According to DFT-PBEsol, ordered W0.75Mo0.25O3 [Amm2] has a lattice parameter along the a axis of 5.296 angstrom, a b-axis lattice constant of 10.59 angstrom and a lattice parameter c of 7.896 angstrom.
According to DFT-PBE, Cd substituting for Ag in LuAg [Pm-3m] (1 in 16) has a lattice parameter along the a axis of 3.567 angstrom, a ⟨d⟩ from the doped site to its 8 NNs of 3.133 angstrom and a relative change in volume per atom of 0.639 %.
According to DFT-PBEsol, ScZr2CN2 [P3m1] has a lattice parameter along the a axis of 3.241 angstrom and a lattice parameter c of 7.911 angstrom.
At the DFT-PBE level, ordered In0.5Al0.5Sb [C2] shows a lattice parameter along the a axis of 6.423 angstrom, a b-axis lattice constant of 6.412 angstrom, a lattice parameter c of 6.441 angstrom, a ρ of 4.824 g/cm³, an average nearest-neighbor distance of 2.751 angstrom and an In–neighbour distance averaged over the 4 closest atoms of 2.848 angstrom.
According to DFT-PBEsol, ordered Hf0.5Zr0.5O2 [Pc] has a lattice parameter along the a axis of 5.056 angstrom, a b-axis lattice constant of 5.034 angstrom and a lattice parameter c of 5.242 angstrom.
According to DFT-PBEsol, Sn substituting for Ta in TiTaSi4 [C2] (1 in 5) has a lattice parameter along the a axis of 3.569 angstrom, a b-axis lattice constant of 13.83 angstrom, a lattice parameter c of 3.588 angstrom, a ⟨d⟩ from the doped site to its 10 NNs of 2.805 angstrom and a relative change in volume per atom of 3.447 %.
According to DFT-r2SCAN, sulvanite-type Cu3TaS4 [P-43m] has a lattice parameter along the a axis of 5.498 angstrom. Measurements on it find a = 5.514 Å (powder).
At the DFT-PBE level, Cr incorporated on the Mn sublattice in L12 MnPt3 [Pm-3m] (1-in-8 replacement) shows a lattice parameter along the a axis of 3.926 angstrom, a ⟨d⟩ from the doped site to its 12 NNs of 2.766 angstrom and a relative change in volume per atom of -0.121 %.